{"compound": "Zn3MoN4", "space_group": "Pmn21", "method": "HSE06@PBE", "calculated band gap [eV]": 3.6}
{"compound": "intermetallic Al2Fe2Co", "space_group": "C2/m", "method": "GGA-PBE", "calculated band gap [eV]": 0.0}
{"compound": "sodium tin arsenide (NaSn2As2)", "space_group": "R-3m", "method": "r2SCAN+SOC", "calculated band gap [eV]": 0.0, "experiment": "band gap 0 eV (a metal, no gap)"}
{"compound": "HfSSe", "space_group": "P3m1", "method": "HSE", "calculated band gap [eV]": 1.2}
{"compound": "barium zirconium lead oxide (Ba2ZrPbO6)", "space_group": "I4/m", "method": "PBEsol0", "calculated band gap [eV]": 4.4}
{"compound": "zinc-blende GaAs", "space_group": "F-43m", "system": "(110) surface, 6.0 Å film", "method": "HSE", "calculated band gap [eV]": 0.8, "experiment": "bulk GaAs (zincblende, F-43m): band gap 1.5 eV"}
{"compound": "ordered In0.5Al0.5ScO3", "space_group": "R3", "method": "HSE", "calculated band gap [eV]": 5.3}
{"compound": "magnesium sulfide (MgS2)", "space_group": "R-3m", "system": "(11-20) slab, thickness t = 4.0 Å", "method": "r2SCAN+D4", "calculated band gap [eV]": 2.1}
{"compound": "iridium cobalt silicide (IrCoSi2)", "space_group": "Pmc2_1", "method": "GGA-PBE", "calculated band gap [eV]": 0.0}
{"compound": "PbSnHf2Si4O16", "space_group": "Imm2", "method": "HSEsol", "calculated band gap [eV]": 2.9}
{"compound": "yttrium scandium nitride (YScN2)", "space_group": "P4/mmm", "method": "HSE", "calculated band gap [eV]": 1.0}
{"compound": "beta-Zn2BaAs2", "method": "GGA-PBE", "calculated band gap [eV]": 0.0, "experiment": "band gap 0.23 eV (tetragonal ThCr2Si2-type (beta), ceramic, four-probe dc conductivity)"}
{"compound": "alpha-quartz SiO2", "space_group": "P3_121", "system": "(0001) slab, thickness t = 12.7 Å", "method": "r²SCAN", "calculated band gap [eV]": 4.4, "experiment": "bulk SiO2 (quartz, P3121): band gap 9.0 eV (approximate)"}
{"compound": "wurtzite MgO", "method": "HSE06@PBE", "calculated band gap [eV]": 5.1, "experiment": "MgO (Fm-3m): band gap 7.7 eV (approximate)"}
{"compound": "cobalt vanadium phosphide (CoVP2)", "space_group": "P6_3/mmc", "system": "(11-20) slab, thickness t = 8.2 Å", "method": "GGA-PBE", "calculated band gap [eV]": 0.0}
{"compound": "HfTiO4", "space_group": "C2", "method": "HSE", "calculated band gap [eV]": 4.1, "experiment": "HfTiO4 (orthorhombic, Pbcn): optical gap 3.42 eV (nanostructure, nanocrystalline sputtered film, allowed indirect transition, optical transmission)"}
{"compound": "2H-SnS2", "system": "ultrathin sheet, thickness of 2 layers", "method": "HSE06@PBE", "calculated band gap [eV]": 2.4, "experiment": "SnS2 (P-3m1): band gap 2.27 eV (monolayer)"}
{"compound": "ferroelectric TaLiO3", "method": "rSCAN", "calculated band gap [eV]": 4.2, "experiment": "optical gap 4.64 eV (single crystal, optical absorption)"}
{"compound": "AlBN2", "system": "ultrathin sheet", "method": "HSE", "calculated band gap [eV]": 4.5}
{"compound": "GaAlO3", "space_group": "R32", "method": "GW (G0W0 from PBE)", "calculated band gap [eV]": 5.9, "experiment": "GaAlO3 (alloy, R-3c): band gap 6.45 eV (film, XPS energy-loss onset)"}
{"compound": "Sr2HfRuO6", "space_group": "I4/m", "system": "(100) surface, 8.4 Å film", "method": "PW91", "calculated band gap [eV]": 0.0}
{"compound": "GeP", "space_group": "C2/m", "system": "ultrathin sheet, 1 ML", "method": "DFT-LDA", "calculated band gap [eV]": 1.6, "experiment": "bulk GeP (C2/m): band gap 0.9 eV"}
{"compound": "GeHfSn2O8", "space_group": "P-4m2", "method": "GGA-PBEsol", "calculated band gap [eV]": 2.8}
{"compound": "Ru2Rh", "space_group": "C2/c", "system": "(001) surface, 4.2 Å film", "method": "GGA-PBEsol", "calculated band gap [eV]": 0.0}